Computed values

DFT (PBE) predicts that tetragonal lead hafnium titanium oxide (Pb2HfTiO6) (No. 99) has an atomic volume of 13.9 A^3/atom.
DFT (PBEsol) gives trigonal InGa3Sb2N6 (No. 156) an atomic volume of 13.8 A^3/atom.
SevenNet-l3i5 (machine-learned potential) gives trigonal tantalum chromium nitride (TaCrN2) (No. 164) an atomic volume of 9.7 A^3/atom.
PET-OMat-S (machine-learned potential) gives tetragonal magnesium copper oxide (Mg2Cu3O5) (No. 119) (at a pressure of 12 GPa) an atomic volume of 9.9 A^3/atom.
DFT-LDA predicts that tetragonal strontium calcium ruthenium oxide (SrCaRu2O6) (No. 121) (uniaxial [100] strain of +1%) has an atomic volume of 11.3 A^3/atom.
DFT (PBE) gives orthorhombic Sn4GeSi3 (No. 25) (+1.2% biaxial strain parallel to (010)) an atomic volume of 28.8 A^3/atom.
DFT (PBEsol) predicts that monoclinic magnesium cadmium zinc oxide (Mg3CdZn2O6) (No. 8) (uniaxial [010] strain of +1.5%) has an atomic volume of 12.6 A^3/atom.
DFT (PBE) gives monoclinic rubidium calcium hafnium selenide (Rb2CaHfSe4) (No. 12) (uniaxial [100] strain of +2.4%) an atomic volume of 30.2 A^3/atom.
DFT (PBEsol) predicts that rhombohedral platinum nickel silicide (PtNi3Si4) (No. 146) has an atomic volume of 12.0 A^3/atom.
r²SCAN+rVV10 predicts that orthorhombic BeBrCl (No. 55) (uniaxial [001] strain of -2%) has an atomic volume of 23.9 A^3/atom.
DFT (PBEsol) gives Ti4VC5 (R-3m) an atomic volume of 9.6 A^3/atom.
PET-OMat-S (machine-learned potential) gives orthorhombic intermetallic Ba2Sn3 (No. 71) (+1.6% biaxial strain parallel to (010)) an atomic volume of 37.7 A^3/atom.
PET-OMAD-S (machine-learned potential) gives hexagonal tin antimonide (SnSb) (No. 187) an atomic volume of 26.2 A^3/atom. Experiment gives SnSb (Fm-3m) a volume of 28.79 Å³/atom (diffraction).
PET-OMat-S (machine-learned potential) gives trigonal B3PSb2 (No. 156) an atomic volume of 16.1 A^3/atom.
SevenNet-0 (machine-learned potential) predicts that rhombohedral Mg3ZnSi2O8 (No. 166) (+0.8% biaxial strain parallel to (0001)) has an atomic volume of 9.9 A^3/atom.
rVV10 predicts that alpha-quartz SiO2 (P3221) has an atomic volume of 12.6 A^3/atom. Measurements on SiO2 (P3221) find a volume of 12.55 Å³/atom (diffraction).
DFT (PBE) predicts that La2MoAl8 (P4/mmm) has an atomic volume of 21.2 A^3/atom.
DFT (PBEsol) gives monoclinic tantalum niobium oxide (Ta3NbO10) (No. 8) an atomic volume of 13.8 A^3/atom.
PBEsol+D3(BJ) gives rhombohedral magnesium zinc oxide (MgZnO2) (No. 166) (uniaxial [0001] strain of -2%) an atomic volume of 9.2 A^3/atom.
GFN1-xTB (tight binding) predicts that monoclinic Mo4S3Se4Te (No. 6) (remark: doubtful: it relaxed to a cell whose proportions differ from the given one's by over 8%) has an atomic volume of 19.1 A^3/atom.
DFT (PBEsol) gives orthorhombic rubidium sodium lithium oxide (RbNaLi2O2) (No. 31) (uniaxial [001] strain of +2.4%) an atomic volume of 16.0 A^3/atom.
GFN1-xTB (tight binding) predicts that GeSi5N8 (R-3m) has an atomic volume of 9.2 A^3/atom.
PET-OMAD-S (machine-learned potential) predicts that rhombohedral Ca2NCl (No. 166) (uniaxial [0001] strain of -2%) has an atomic volume of 18.2 A^3/atom.
GFN1-xTB (tight binding) gives trigonal ZrSi4C5 (No. 156) an atomic volume of 12.4 A^3/atom.
DFT (PBE) predicts that epsilon-FeSi-type NiSi (uniaxial [110] strain of +4.5%) has an atomic volume of 11.6 A^3/atom. Experimentally, unstrained NiSi (Pnma) has a volume of 12.15 Å³/atom (diffraction).
DFT-LDA predicts that rhombohedral indium aluminum oxide (InAl3O6) (No. 146) (+2% biaxial strain parallel to (0001)) has an atomic volume of 9.5 A^3/atom.
DFT-LDA gives triclinic In2Ga2N3Sb (No. 1) an atomic volume of 17.2 A^3/atom.
DFT (PBEsol) gives In2GaPSb2 (P3m1) an atomic volume of 29.5 A^3/atom.
GFN1-xTB (tight binding) gives trigonal NbMoS3Se (No. 156) (remark: doubtful: it relaxed to a cell whose proportions differ from the given one's by over 8%) an atomic volume of 17.3 A^3/atom.
r²SCAN+D3(BJ) gives monoclinic AuGaSSe (No. 8) (-0.5% biaxial strain parallel to (001)) an atomic volume of 22.3 A^3/atom.
DFT (PBEsol) gives monoclinic Sn2SiC (No. 8) an atomic volume of 19.3 A^3/atom.
PET-OMat-S (machine-learned potential) gives trigonal intermetallic Ni3Pd (No. 164) an atomic volume of 12.1 A^3/atom.